Q: What does PBEsol give for InP (-0.75% [001] uniaxial strain)?
A: The crystallographic density D<sub>x</sub> is 4.776 g/cm^3, the average distance from each atom to its closest neighbor is 2.544 angstrom, the shortest In nearest-neighbour distance is 2.544 angstrom, the maximum distance from In to its first-shell neighbors is 2.544 angstrom and the average Poisson strain is 0.270 %.
As measured, unstrained InP (cubic, F-43m) has a density of 4.81 g/cm³ (300 K).

Task: estimate the PW91 result for YGaN2 (P-4m2).
Answer: directional harmonic mean hole mass ⟨1/m<sub>h</sub>*⟩⁻¹ 1.493 mₑ, G<sub>VRH</sub> 36.35 GPa, Hill Young's modulus E<sub>H</sub> 99.24 GPa, elastic constant C<sub>11</sub> 201.8 GPa and elastic constant C<sub>12</sub> 61.30 GPa

Q: What does PBEsol give for HfZrN2 (P4/mmm)?
A: The crystallographic density D<sub>x</sub> is 10.68 g/cm^3, the average distance from each atom to its closest neighbor is 2.262 angstrom, the avg. distance from Zr to its 6 NNs is 2.262 angstrom and the avg. distance from Hf to its 6 NNs is 2.262 angstrom.

Q: What does PBEsol give for GeSi3 (R3m)?
A: The average electron effective mass is 0.26 mₑ.

Task: estimate the r²SCAN result for antifluorite Li<sub>2</sub>Te.
Answer: directional harmonic mean hole mass ⟨1/m<sub>h</sub>*⟩⁻¹ 0.500 mₑ

Task: estimate the AM05 result for ZrNbC (R3m, No. 160).
Answer: D(E) averaged from about 0.2 eV below to about 0.2 eV above E<sub>F</sub> 0.683 states/eV per atom and mean Fermi velocity ⟨v<sub>F</sub>⟩ 3.760 10⁵ m/s

Q: What does PBEsol give for rutile GeO<sub>2</sub> (P4<sub>2</sub>/mnm, No. 136) (+1% isotropic strain within the (001) plane)?
A: The G<sub>VRH</sub> is 127.1 GPa, the Hill Young's modulus E<sub>H</sub> is 316.9 GPa, the elastic constant C<sub>11</sub> is 262.9 GPa, the elastic constant C<sub>12</sub> is 143.5 GPa and the elastic constant C<sub>13</sub> is 155.8 GPa.
Experimentally, unstrained GeO2 (P42/mnm) has a C11 of 337.2 GPa (single crystal, ultrasonics) and a C12 of 188.2 GPa (single crystal, ultrasonics). Experimentally, unstrained GeO2 (rutile structure, P42/mnm) has a shear modulus of 150.8 GPa (298 K, isotropic average) and a C13 of 187.4 GPa (298 K). Experimentally, unstrained GeO2 (tetragonal, P42/mnm) has a Young's modulus of 378 GPa (isotropic average).

Task: estimate the PBEsol result for Ca<sub>2</sub>TeS (P4/mmm, No. 123).
Answer: directional harmonic mean hole mass ⟨1/m<sub>h</sub>*⟩⁻¹ 0.330 mₑ, G<sub>VRH</sub> 30.99 GPa, Hill Young's modulus E<sub>H</sub> 76.43 GPa, maximum zone-centre vibrational frequency of the computational cell 239.8 1/cm, formation energy referenced to the Fm-3m phases of CaS and CaTe 115.5 meV/atom and Poisson's ratio ν<sub>H</sub> in the Hill approximation 0.233